Calculated properties

FeAl2O4 (space group I41/amd) by r2SCAN+U -> atomic volume 9.7 Å³/atom [measured: FeAl2O4 (Fd-3m): volume = 9.69 Å³/atom (diffraction)]
Hf2Zr5B4N4 (space group R-3m) by DFT-PBEsol -> atomic volume 11.8 Å³/atom
YAl4 (space group Imma) by DFT-r2SCAN -> atomic volume 18.9 Å³/atom
OsRh7Ge4 (space group Pm, no. 6) by DFT-r2SCAN -> atomic volume 13.9 Å³/atom
MoCd7As15Se (space group P1, no. 1) by r2SCAN+rVV10 -> atomic volume 24.7 Å³/atom
Ca2Zr3Ge4 (space group P4_12_12, no. 92) by DFT-PBEsol -> atomic volume 20.9 Å³/atom
Sn2Nb3O9 (space group I23, no. 197) by DFT-r2SCAN -> atomic volume 13.8 Å³/atom
LiGdSi2N4 (space group I-4, no. 82) by DFT-HSE06 -> atomic volume 11.1 Å³/atom
Bi2O3 (space group P1, no. 1) by DFT-r2SCAN -> atomic volume 16.9 Å³/atom [measured: Bi2O3 (P-421c): volume = 16.91 Å³/atom (diffraction)]
TiNi6Si (space group P4/mmm) by DFT-r2SCAN -> atomic volume 10.9 Å³/atom
GaSCl (space group P3m1, no. 156) by r2SCAN+rVV10 -> atomic volume 23.3 Å³/atom
BaW4N5 (space group P4/mmm, no. 123) by r2SCAN+rVV10 -> atomic volume 13.4 Å³/atom
Cs2PdBi2 (space group Cmce, no. 64) by optB86b-vdW -> atomic volume 36.9 Å³/atom
La5Pt2Bi5 (space group P-3m1, no. 164) by r2SCAN+D4 -> atomic volume 31.5 Å³/atom
CuAl2VN4 (space group I-4, no. 82) by DFT-r2SCAN -> atomic volume 10.6 Å³/atom
monoclinic VTe2 (space group C2/m) by r2SCAN+rVV10 -> atomic volume 25.9 Å³/atom
Y2MgO2Se2 (space group R-3m, no. 166) by r2SCAN+rVV10 -> atomic volume 18.0 Å³/atom
FeNb2O6 (space group Pbcn) by DFT-r2SCAN -> atomic volume 11.4 Å³/atom [measured: volume = 11.47 Å³/atom (diffraction)]
TiTa2Co3Si2P (space group Imm2, no. 44) by r2SCAN+rVV10 -> atomic volume 14.1 Å³/atom
MgPtSi (space group Pnma, no. 62) by DFT-r2SCAN -> atomic volume 16.0 Å³/atom
Sc4SbAs3 (space group Pm-3m, no. 221) by r2SCAN+rVV10 -> atomic volume 21.6 Å³/atom
CaCu2HfO4 (space group Pnnm, no. 58) by DFT-r2SCAN -> atomic volume 14.2 Å³/atom
GaSi2P3 (space group P4/m, no. 83) by DFT-r2SCAN -> atomic volume 20.9 Å³/atom
Co2Ni3Pt6 (space group I4/mmm) by DFT-PBEsol -> atomic volume 13.1 Å³/atom